face-centered cubic Al by SCAN → cell volume per atom 16.1 A^3/atom; vs experiment: volume 16.60 Å³/atom (diffraction)
O4 Si1 Sn1 (P2<sub>1</sub>2<sub>1</sub>2) by PBEsol → cell volume per atom 9.7 A^3/atom
Ga1 In1 N2 (P3m1) by RPBE → cell volume per atom 14.1 A^3/atom
monoclinic MoTe<sub>2</sub> by PBE+D3(BJ) → cell volume per atom 24.0 A^3/atom; vs experiment: MoTe2 (P63/mmc): volume 24.96 Å³/atom (diffraction)
Co6 Ge1 Mg1 Si5 (P-6m2) by PET-OMat-S (machine-learned potential) → cell volume per atom 12.1 A^3/atom
Cd1 Se4 Zn3 (P-43m) by PBE → cell volume per atom 25.1 A^3/atom
SnPtS4 (P2/m) by rev-vdW-DF2 → cell volume per atom 20.9 A^3/atom
MnP-type PtGe (Pnma) by MACE-MPA-0 (machine-learned potential) → cell volume per atom 16.8 A^3/atom; vs experiment: volume 16.08 Å³/atom (diffraction)
WMoSi4 (Cmme) by PET-OMAD-S (machine-learned potential) → cell volume per atom 13.3 A^3/atom
Ga4 S2 Se1 Te1 (Pm) by PET-OMAD-S (machine-learned potential) → cell volume per atom 25.6 A^3/atom
Rb2ZrF6 (P-3m1) by PW91 → cell volume per atom 17.6 A^3/atom; vs experiment: volume 17.60 Å³/atom (diffraction)
Mn3Fe4 (R-3m) by MEAM (force field) → cell volume per atom 12.0 A^3/atom
MnBi2Te4 (R-3m) by PET-OMat-S+D3(BJ) (machine-learned potential) → cell volume per atom 30.7 A^3/atom; vs experiment: volume 31.69 Å³/atom (diffraction)
Co1 Ga2 Zr6 (P-62m) by PBEsol → cell volume per atom 19.1 A^3/atom
Ni1 O1 (Fm-3m) by PBEsol (remark: not the ground state) → cell volume per atom 8.7 A^3/atom; vs experiment: volume 9.12 Å³/atom (diffraction)
Ga1 In5 Pt3 (I-4m2) by PBE → cell volume per atom 22.0 A^3/atom